Computed values

crystal  symmetry  case  functional  remark  result  experiment
ordered Mg0.5Zn0.5O  P3m1  V(Zn)^{×}, cell size N_atoms = 36  LDA  -  theoretical largest E_g near the Fermi energy 1.968 eV; theoretical energy separation between the highest filled and lowest empty states 0.000 eV  Mg0.5Zn0.5O (alloy, P63mc): band gap = 4.5 eV (film)
tungsten mononitride(10-10) slab  P63mc  7.5 Å thin film  PBE  doubtful: it includes the strain energy of another functional's geometry  E_surf 1.3 J m-2  -
Sn6SiGeO16  Immm  -  mBJ  -  CBM effective mass 0.28 m0  -
ordered Cd0.25Zn0.75O  P3m1  -  PBE  -  theoretical energy separation between the highest filled and lowest empty states 0.122 eV  -
Sn2S3Se  P3m1  Cl substituting for S (site 2 of 3), under +1% of biaxial strain in the (0001) plane, 1 in 12  r²SCAN+rVV10  -  theoretical largest E_g near the Fermi energy 0.756 eV; theoretical energy separation between the highest filled and lowest empty states 0.000 eV  -
tiemannite (mercury(II) selenide)  -  (110)-oriented surface, 20.0 Å thin film  PBE  -  CBM depth below vacuum 5.3 eV  -
PbCdSnTe3  P3m1  -  PET-MAD-S 1.6 (machine-learned potential)  -  lowest optical phonon frequency at Γ (imaginary shown as negative) 25.90 cm⁻¹  -
BaSrAl4Ga4  C2/m  -  MACE-MPA-0 (machine-learned potential)  -  aggregate shear-wave velocity V_S 2.528 km s⁻¹; Debye temperature from elastic constants 297.9 K  -
zinc-blende Si0.5Ge0.5(110) slab  -  7.8 Å thick hydrogen-passivated film  PET-MAD-S 1.6 (machine-learned potential)  -  surface energy referenced to the bulk and molecular H2 0.316 J m-2  -
TaReSi4  C2/m  -  PET-MAD-S 1.6 (machine-learned potential)  -  mean atomic volume 14 A^3/atom  -
RhNi4  Immm  -  LDA  -  net magnetic moment μ 0.6 Bohr magnetons per atom  -
ordered Ge0.25Si0.75(010) slab  P21/m  5.8 Å thick hydrogen-passivated film  RPBE  -  valence band maximum below the vacuum level 5.1 eV  -
CsCl-type rhodium aluminide  -  -  r2SCAN  -  mean atomic volume 13 A^3/atom  -
MgSi(010) slab  P-1  11.5 Å thin film  PBEsol  -  average DOS within approximately ±0.2 eV of the Fermi level 0.257 states/eV per atom  -
ordered Hf0.75Ti0.25N  Pm-3m  Ti(Hf)^{×}, cell size N_atoms = 32  r2SCAN  -  average DOS within approximately ±0.4 eV of the Fermi level 0.355 states/eV per atom  -
zirconium diphosphide(010) slab  Pnma  7.0 Å thin film  BLYP  -  average DOS within approximately ±0.2 eV of the Fermi level 0.268 states/eV per atom  -
3C-aluminium nitride(110) slab  -  9.3 Å thin film  PBEsol  -  CBM depth below vacuum 3.1 eV  AlN (phase not stated): electron affinity = 1.9 eV (clean surface, approximate)
HfSSe  P3m1  2D form, layer count 1  PBE+D3(BJ)  -  CBM depth below vacuum 5.0 eV  -
3R-moly disulfide  R3m  -  LDA  -  mean atomic volume 17 A^3/atom  volume = 17.61 Å³/atom (diffraction)
TiMoS4  Pm  -  LDA  -  mean atomic volume 17 A^3/atom  -
CoPtAl2  Pmc21  -  SevenNet-0 (machine-learned potential)  doubtful: it relaxed to a cell whose proportions differ from the given one's by over 8%  E_f -0.7 eV per atom  -
YTlBr4(010) slab  Cmmm  10.5 Å thin film  PBEsol  -  CBM depth below vacuum 3.6 eV  -
TiWC(11-20) slab  P3m1  4.5 Å thin film  PET-OMAD-S (machine-learned potential)  -  E_surf 3.5 J m-2  -
Bi2Sb2STeSe4  Pm  2D form, layer count 1  HSE06@PBE  doubtful  valence band maximum below the vacuum level 5.9 eV  -